First-principles data

- bcc Ta, under 20 GPa pressure: DFT (LDA) mean density of states in a window of roughly ±0.2 eV centred on EF 1.162 states/eV per atom, ⟨vF⟩ 7.014 10⁵ m/s, orientationally averaged unscreened plasma frequency 10.33 eV, direction-averaged resistivity scaling figure of merit (ρ0λ) 3.698 10⁻¹⁶ Ω m² [experiment: Ta (Im-3m) at ambient pressure: plasma energy 6.2 eV]
- TiNb3Ru4 (Cmmm), ε_[100] = +2%, uniaxial: DFT-PBE mean density of states in a window of roughly ±0.2 eV centred on EF 1.031 states/eV per atom, strain-induced change in total energy 3.836 meV per atom, stress along the uniaxial loading direction (positive for tension) 4.249 GPa
- MnB2 (P6/mmm), (11-20) biaxial strain, ε∥ = -3.6%, ε⊥ = 0: DFT-r2SCAN (remark: not the ground state) mean density of states in a window of roughly ±0.2 eV centred on EF 0.416 states/eV per atom, ⟨vF⟩ 4.035 10⁵ m/s, spin polarization near the Fermi level 8.86 %, maximum local spin moment 2.161 μB, strain-induced change in total energy 21.60 meV per atom, mean in-plane normal stress in the tension-positive convention -12.05 GPa [experiment: unstrained MnB2 (P6/mmm): ordered moment 2.6 μB (powder, for Mn, neutron diffraction)]
- W3Ta3PtAg (Pmmm), -2.25% biaxial strain in the (001) plane: DFT-PBEsol mean density of states in a window of roughly ±0.2 eV centred on EF 0.802 states/eV per atom, strain-induced change in total energy 20.68 meV per atom, mean in-plane normal stress in the tension-positive convention -9.401 GPa
- Sn3Si7 (R3m), (0001) biaxial strain, ε∥ = -3%, ε⊥ = 0: DFT-PBE mean density of states in a window of roughly ±0.2 eV centred on EF 0.089 states/eV per atom
- ZrTa4C5 (C2/m), biaxial ε∥ = -1.2%, (001) plane: DFT (LDA) mean density of states in a window of roughly ±0.2 eV centred on EF 0.287 states/eV per atom
- Ge2In2STe4 (Cm): DFT-PBEsol mean density of states in a window of roughly ±0.2 eV centred on EF 0.297 states/eV per atom
- L12 NbRu3 (Pm-3m), -2.4% biaxial strain in the (001) plane: DFT-r2SCAN mean density of states in a window of roughly ±0.2 eV centred on EF 1.051 states/eV per atom, ⟨vF⟩ 4.993 10⁵ m/s, strain-induced change in total energy 20.66 meV per atom, mean in-plane normal stress in the tension-positive convention -9.755 GPa
- Ta2WMoP4 (P3m1): DFT-PBEsol mean density of states in a window of roughly ±0.2 eV centred on EF 0.407 states/eV per atom
- L10 AuAg (P4/mmm), +1.5% uniaxial strain along [100]: PBE+D3(BJ) mean density of states in a window of roughly ±0.2 eV centred on EF 0.266 states/eV per atom, ⟨vF⟩ 12.56 10⁵ m/s, strain-induced change in total energy 1.112 meV per atom, stress along the uniaxial loading direction (positive for tension) 1.160 GPa
- NiSi2 (Fm-3m), -2% uniaxial strain along [001]: revPBE mean density of states in a window of roughly ±0.2 eV centred on EF 0.304 states/eV per atom, ⟨vF⟩ 6.934 10⁵ m/s, strain-induced change in total energy 1.459 meV per atom, stress along the uniaxial loading direction (positive for tension) -1.558 GPa
- Ag3Cu3Sn2 (Pmm2), biaxial ε∥ = +1.5%, (100) plane: DFT-r2SCAN mean density of states in a window of roughly ±0.2 eV centred on EF 0.267 states/eV per atom, mean in-plane normal stress in the tension-positive convention 1.080 GPa
- Sc2YN3 (P-3m1), same cell size and shape as Sc2InN3: PW91 mean density of states in a window of roughly ±0.2 eV centred on EF 0.027 states/eV per atom
- LiNiO2 (P4/mmm), biaxial ε∥ = +1.5%, (110) plane: DFT-r2SCAN mean density of states in a window of roughly ±0.2 eV centred on EF 0.368 states/eV per atom, ⟨vF⟩ 3.805 10⁵ m/s, spin polarization near the Fermi level -11.80 %, maximum local spin moment 1.339 μB
- Hf2TiMoSi4 (Pm), +2% biaxial strain in the (001) plane: DFT-r2SCAN mean density of states in a window of roughly ±0.2 eV centred on EF 0.515 states/eV per atom, mean in-plane normal stress in the tension-positive convention 5.496 GPa
- K2Br3 (R-3c), at 8 GPa: DFT-PBE (remark: doubtful) mean density of states in a window of roughly ±0.2 eV centred on EF 0.447 states/eV per atom
- HfZr2N3 (P-3m1): DFT-PBEsol mean density of states in a window of roughly ±0.2 eV centred on EF 0.301 states/eV per atom, orientationally averaged unscreened plasma frequency 8.244 eV, ωp (basal plane) 8.352 eV, unscreened plasma frequency along c 8.023 eV, direction-averaged resistivity scaling figure of merit (ρ0λ) 7.275 10⁻¹⁶ Ω m², ab-plane ρ × λ 6.976 10⁻¹⁶ Ω m²
- Sn4PbSi3 (Pmm2): PW91 (remark: doubtful) mean density of states in a window of roughly ±0.2 eV centred on EF 0.112 states/eV per atom
- Ni4ZnO5 (Immm): DFT-PBEsol mean density of states in a window of roughly ±0.2 eV centred on EF 0.605 states/eV per atom, spin polarization near the Fermi level -18.67 %, maximum local spin moment 1.361 μB
- Hf2ZrV (Imm2): DFT-PBEsol mean density of states in a window of roughly ±0.2 eV centred on EF 1.361 states/eV per atom, ⟨vF⟩ 2.244 10⁵ m/s, spin polarization near the Fermi level -34.20 %, maximum local spin moment 1.809 μB
- HfZrTi2Si4 (Pm): DFT-PBEsol mean density of states in a window of roughly ±0.2 eV centred on EF 0.284 states/eV per atom
- Ta2HfSi6 (C222): DFT-PBE mean density of states in a window of roughly ±0.2 eV centred on EF 0.216 states/eV per atom
- Pb4C3Ge (P-4m2): DFT-r2SCAN (remark: doubtful) mean density of states in a window of roughly ±0.2 eV centred on EF 0.155 states/eV per atom
- Li2SnWSe6 (R3), same cell size and shape as Li2SnWS6: rSCAN mean density of states in a window of roughly ±0.2 eV centred on EF 0.238 states/eV per atom
- CoIr2Si6 (P-3m1), ε_[1-100] = +2%, uniaxial: vdW-DF mean density of states in a window of roughly ±0.2 eV centred on EF 0.340 states/eV per atom
- CdMnO2 (R-3m): LAK (remark: not the ground state; doubtful) mean density of states in a window of roughly ±0.2 eV centred on EF 0.057 states/eV per atom, spin polarization near the Fermi level 88.43 %
- TiNbN2 (P4/mmm), biaxial ε∥ = -0.8%, (001) plane: DFT-PBE mean density of states in a window of roughly ±0.2 eV centred on EF 0.453 states/eV per atom, ⟨vF⟩ 7.916 10⁵ m/s
- MnP-type NiGe: RPBE+SOC mean density of states in a window of roughly ±0.2 eV centred on EF 0.296 states/eV per atom
- VN (P63/mmc): DFT-r2SCAN mean density of states in a window of roughly ±0.2 eV centred on EF 0.506 states/eV per atom, ⟨vF⟩ 2.626 10⁵ m/s, energy difference ΔE vs. the rock salt (B1) structure -68.71 meV per atom
- Hf2TaNbC4 (C2/m), biaxial ε∥ = -1.5%, (001) plane: DFT-PBE mean density of states in a window of roughly ±0.2 eV centred on EF 0.289 states/eV per atom, strain-induced change in total energy 10.96 meV per atom, mean in-plane normal stress in the tension-positive convention -10.12 GPa
- Ti2V2Si3Ge (Pm), -2.4% uniaxial strain along [100]: DFT-r2SCAN mean density of states in a window of roughly ±0.2 eV centred on EF 0.633 states/eV per atom, strain-induced change in total energy 7.611 meV per atom, stress along the uniaxial loading direction (positive for tension) -7.088 GPa
- AuInSn (Cm), +1% biaxial strain in the (001) plane: DFT-PBEsol mean density of states in a window of roughly ±0.2 eV centred on EF 0.327 states/eV per atom, strain-induced change in total energy 1.391 meV per atom, mean in-plane normal stress in the tension-positive convention 0.917 GPa